Computed values

crystal	space group	system	method	computed smallest direct gap [eV]	experiment
Li2PdO2	Immm, no. 71	-	B3LYP+D3(BJ)	3.987	-
Cd5S3Se2	R3m, no. 160	-	DFT (r2SCAN)	1.230	-
InS	C2/m, no. 12	+1% biaxial strain in (001), no Poisson relaxation	PBE+D3(BJ)	1.345	unstrained InS (orthorhombic, Pnnm): smallest direct gap 2.58 eV (single crystal, 10 K, optical absorption)
Sc2InAlN4	Pmmm, no. 47	at 15 gigapascals	hybrid DFT (HSE06)	1.937	-
Pb2SnSe2Te	Immm, no. 71	-	hybrid DFT (HSE06)	0.199	-
SnSiO4	I-4	on the lattice of GeSiO4	PBE0	6.302	-
HfSiO4	P6_3mc, no. 186	in the GeSiO4 lattice	DFT (PBEsol)	5.037	-
Y2TaNbO8	P2, no. 3	at 12 gigapascals	GW (G0W0@PBE)	5.661	-
Al5C3N	P6_3/mmc, no. 194	uniaxial strain ∥ [0001]: -2%	PBE0@PBE	3.758	-
alpha-NaOH	Cmcm	-	HSE06@PBE	4.579	-
Mg2GeO4	P-3m1	+1% biaxial strain in the (0001) plane, other dimensions held	HSE06@PBE	5.049	Mg2GeO4 (spinel, Fd-3m): optical gap 5.1 eV (film, spectroscopic ellipsometry)
BN	Fmm2, no. 42	-3% axial strain along [010] at fixed cross-section	DFT (LDA)	4.408	BN (hexagonal (layered), P63/mmc): smallest direct gap 6.42 eV (film, 300 K, photocurrent excitation spectroscopy)
matlockite-type SrFCl	-	biaxially strained by -2.4% in the (001) plane	DFT (r2SCAN)	6.476	-
Sr3MgPtO6	R-3c, no. 167	-	HSE06@PBE	4.616	-
Pb2ZnSeTe2	P3m1, no. 156	-	hybrid DFT (HSE06)	1.387	-
Na2Bi2S3Se	Imm2, no. 44	-	DFT (PBE)	0.929	-
wurtzite MgO	P6_3mc, no. 186	+3% biaxial strain in (11-20), no Poisson relaxation	DFT (r2SCAN)	3.943	unstrained MgO (rocksalt, Fm-3m): band gap 7.67 eV (direct)
KRbSn2O3	R-3m, no. 166	-	HSE06@PBE	1.547	-
LaAlO3	Imma, no. 74	uniaxial strain ∥ [001]: -1%	DFT (PBEsol)	3.816	unstrained LaAlO3 (perovskite, R-3c): band gap 5.6 eV
Li2TaNbO6	Amm2	+1.5% biaxial strain in the (100) plane	DFT (PBE)	3.447	-
Si2GeO6	C2, no. 5	+2.25% biaxial strain in (001), no Poisson relaxation	LAK	5.388	-
GeSi3O8	Fmm2, no. 42	-	r2SCAN+D3(BJ)	5.589	-
beta-MoSi2	-	biaxially strained by +3% in the (0001) plane	HSEsol	0.869	-
GaAlN2	P3m1	-	SCAN	2.977	-